Calculated properties

According to PBE, SnPbS2 in P4/mmm has a mass density of 6.199 g/cc, a mean distance to the closest neighbouring atom of 2.966 Å, a mean separation ⟨d⟩ between lead and its 6 closest neighbors of 2.967 Å and a mean separation ⟨d⟩ between tin and its 6 closest neighbors of 2.967 Å. Experimentally, SnPbS2 (teallite, Pnma) has a density of 6.36 g/cm³.
According to PET-OMat-S+D3(BJ) (machine-learned potential), a neutral Mg-on-Zn antisite in CdMgZn2Se2Te2 in Cmm2 (32-atom cell, from the pure elements) has a ΔEf of -1.01 eV.
At the PBE+D3(BJ) level, the Ga3AsSb2(100) surface in I-4m2 (4.2 Å film) (remark: doubtful: it includes the strain energy of another functional's geometry) shows a surface energy per unit area of 0.58 J/m².
At the AM05 level, the point defect V_N⁰ (site 2 of 4) in alpha-germanium nitride (28-atom cell, Ge-rich) shows a ΔEf of 2.42 eV.
At the PBE+D3(BJ) level, BiF5 in I4/m shows a unit-cell parameter a of 6.630 Å and a c lattice constant of 4.328 Å. In the lab, it shows a = 6.581, c = 4.229 Å (diffraction).
At the PET-OMat-S (machine-learned potential) level, the point defect Al_Au⁰ in AuCuAl4 in I422 (24-atom cell, from the pure elements) shows a ΔEf of 0.94 eV.
At the LAK level, the point defect Ge_B (next to 1 N) in B2NP in R3m (1 in 26) (remark: doubtful: it includes the strain energy of another functional's geometry) shows a substitution energy E_sub of 6.62 eV.
At the MACE-MPA-0 (machine-learned potential) level, RuNiSi2 in Pmn21 shows an E_form of -0.59 eV per atom.